Computed values

VO2 (I-4m2), double counting: following, bands: r2scan, kelvin: 600, wavelength: 633
functional: r²SCAN+DMFT at 600 K with no U on the anions, paramagnetic, from the conductivity under 0.5 eV
DMFT plasma energy from the partial conductivity sum rule with a cutoff of 0.5 eV: 2.03 eV

Ru6Ag5Zn2Al2Ge3 (P4/mmm)
functional: DFT-r2SCAN
net magnetic moment μ: 0.00 μB per atom

Cu₄B₄TeSe₇ (P1)
functional: DFT-r2SCAN
formation energy from the elements: -0.14 eV per atom

KFeS2 (C2/c)
functional: DFT-r2SCAN
volume per atom: 25.0 Å3/atom
expt.: volume = 24.80 Å³/atom (diffraction)

In3O4 (R-3m)
functional: r²SCAN+rVV10
volumetric mass density: 6.94 g/cm3
E_coh: 4.46 eV per atom

chalcopyrite CuFeS₂
functional: DFT-r2SCAN
volume per atom: 18.0 Å3/atom
expt.: volume = 18.22 Å³/atom (diffraction)

LaPtSb (F4̄3m), temperature: 300
functional: Boltzmann equation in the hybrid HSE06
orientationally averaged κph at room temperature from the BTE with HSE06 force constants: 1.23 W m⁻¹ K⁻¹
lattice thermal conductivity along the least conductive direction at room temperature (BTE, HSE06): 1.23 W m⁻¹ K⁻¹
κL anisotropy (max/min) at room temperature from the HSE06 phonon BTE: 1.00
mean phonon Γ/ω (HSE06, 300 K): 6.1 %
fractional contribution of the wave-like channel to κph at room temperature (BTE, HSE06 force constants): 7.99 %

PrFeN2 (Cmcm)
functional: DFT-r2SCAN
remark: 4f moments left out
largest atom-resolved magnetic moment: 2.95 μB
magnetisation μ0M: 0.00 T
energy advantage of parallel spin alignment over the best alternative arrangement: -647 meV per magnetic atom

Sc₇ZrO₄ (P1)
functional: DFT-r2SCAN
net magnetic moment μ: 0.00 μB per atom

Sn₇As₆Te (R3̄)
functional: DFT-r2SCAN
modulus of rigidity (G): 35 GPa
modulus of elasticity in tension: 89 GPa

RbTe₂O₆ (C2/m)
functional: DFT-r2SCAN
formation energy from the elements: -1.30 eV per atom

CaCu4P2 (Cmmm), start: r²SCAN
functional: G0W0 from r²SCAN
hot-electron lifetime at 2 eV (G0W0): 9.7 fs
inelastic mean free path (IMFP) of 2 eV electrons from G₀W₀: 6.6 nm
inelastic lifetime τ of 2 eV holes in the G0W0 approximation: 9.8 fs
hole IMFP at 2 eV (G0W0): 2.3 nm
inelastic mean free path (IMFP) of 5 eV electrons from G₀W₀: 1.8 nm

ScGaO3 (P63/mmc)
functional: DFT-HSE06
theoretical minimum vertical gap between the valence and conduction bands: 4.80 eV
theoretical energy gap including spin-orbit interaction: 4.70 eV
volumetric mass density: 4.92 g/cm3
energy above the convex hull of competing phases: 12 meV/atom

HoScHg (Pnma), (013) surface
functional: DFT-PBEsol
work function φ: 3.58 eV

rock salt ThSe
functional: DFT-PBEsol
theoretical energy band gap: 0.00 eV
expt.: band gap = 0 eV (a metal, no gap)

K₄AuO (Cmcm)
functional: DFT-r2SCAN
spectral width of the hyperbolic region: 0.00 eV
C*: 14
CIELAB lightness: 35
colour coordinate a*: 10
CIELAB b*: 10
minimum ħω_p over polarizations: 0.88 eV